Computed values

K in Im-3m (under 1 GPa) was studied in DFT-r2SCAN, where its average volume per atom equals 63 Å³ per atom. When K (Im-3m) at ambient pressure is measured, the volume is 75.62 Å³/atom (diffraction). Hf2Ge in I4/mcm (ε_biax = +0.75% in the (001) plane) was studied in DFT-PBEsol, where its calculated band-gap energy equals 0.0 eV. Experiment gives unstrained Hf2Ge (I4/mcm) a band gap of 0 eV (metallic, no gap). Within PET-OMAD-S (machine-learned potential), CsCl-type LiAg is found to have a Voigt–Reuss–Hill shear modulus of 14.49 GPa, a Young's modulus (Voigt–Reuss–Hill average) of 39.50 GPa, an elastic tensor component C11 of 51.88 GPa, an elastic tensor component C12 of 46.01 GPa, an elastic tensor component C44 of 35.48 GPa and an isotropic Poisson ratio (VRH) of 0.363. ZnO (ε_biax = +2.4% in the (0001) plane) was studied in DFT (LDA), where its m_e* equals 0.15 mₑ. In experiments on unstrained ZnO (wurtzite, P63mc), the electron mass is 0.27 m_e. Within DFT-PBEsol, IrRhAg2 in P3m1 is found to have an elastic tensor component C13 of 116.7 GPa, an elastic tensor component C33 of 296.1 GPa, an elastic tensor component C44 of 44.16 GPa, a Drude plasma energy ħω_p averaged over directions of 5.710 eV, a ħω_p,ab of 6.149 eV and a free-carrier plasma energy in the c direction of 4.711 eV. Within DFT-r2SCAN, Mo (under 10 GPa) is found to have an average volume per atom of 15 Å³ per atom. In the lab, Mo (Im-3m) at ambient pressure shows a volume of 15.58 Å³/atom (diffraction). GaAlBP3 in P3m1 was studied in PET-OMAD-S (machine-learned potential), where its ΔH_f equals -0.2 eV atom⁻¹. CsCl-type LiHg in Pm-3m was studied in DFT (LDA), where its average volume per atom equals 17 Å³ per atom. In the lab, it shows a volume of 17.76 Å³/atom (diffraction).